Calculated properties

* CsK2AgO2 [I4/mmm]: hybrid DFT (HSE06) mean atomic volume 24.2 A^3/atom
* monoclinic Y<sub>4</sub>Mn<sub>5</sub>Ga<sub>3</sub> [C2/m, no. 12]: r2SCAN+rVV10 mean atomic volume 19.4 A^3/atom
* Cs2HgSnTe4 [I-42m]: r2SCAN+rVV10 mean atomic volume 38.8 A^3/atom
* triclinic Ca(ClO<sub>4</sub>)<sub>2</sub> [P-1, no. 2]: DFT (r2SCAN) mean atomic volume 14.8 A^3/atom; vs measured: Ca(ClO4)2 (Pbca): volume = 13.46 Å³/atom (295 K, diffraction)
* trigonal Ba<sub>4</sub>Cu<sub>2</sub>S<sub>3</sub> [P-3m1, no. 164]: DFT (PBEsol) mean atomic volume 29.0 A^3/atom
* monoclinic HfGa<sub>4</sub> [C2/m, no. 12], no spin: DFT (PBE) mean atomic volume 17.5 A^3/atom
* FeO(OH)·2H2O [P21]: r2SCAN+rVV10 mean atomic volume 8.3 A^3/atom
* rhombohedral NiAl<sub>2</sub>GeO<sub>6</sub> [R3, no. 146]: r2SCAN+U mean atomic volume 9.0 A^3/atom
* monoclinic Rb<sub>7</sub>Fe<sub>2</sub>F<sub>11</sub> [C2/m, no. 12]: r2SCAN+U mean atomic volume 18.9 A^3/atom
* hexagonal TiReGe [P-62m, no. 189]: DFT (r2SCAN) mean atomic volume 15.0 A^3/atom
* hexagonal ThCuAl [P-62m, no. 189]: DFT (r2SCAN) mean atomic volume 20.6 A^3/atom
* tetragonal Sr<sub>2</sub>ZnO<sub>2</sub>Cl<sub>2</sub> [I4/mmm, no. 139]: r2SCAN+rVV10 mean atomic volume 17.7 A^3/atom
* tetragonal Cs<sub>2</sub>KLaF<sub>6</sub> [I4/m, no. 87]: DFT (r2SCAN) mean atomic volume 22.6 A^3/atom
* rhombohedral TiMo<sub>2</sub>N<sub>2</sub> [R-3m, no. 166]: DFT (r2SCAN) mean atomic volume 11.1 A^3/atom
* TlLu2AuSe4 [R-3m]: r2SCAN+rVV10 mean atomic volume 25.2 A^3/atom
* CsMgBi [P4/nmm]: DFT (r2SCAN) mean atomic volume 38.7 A^3/atom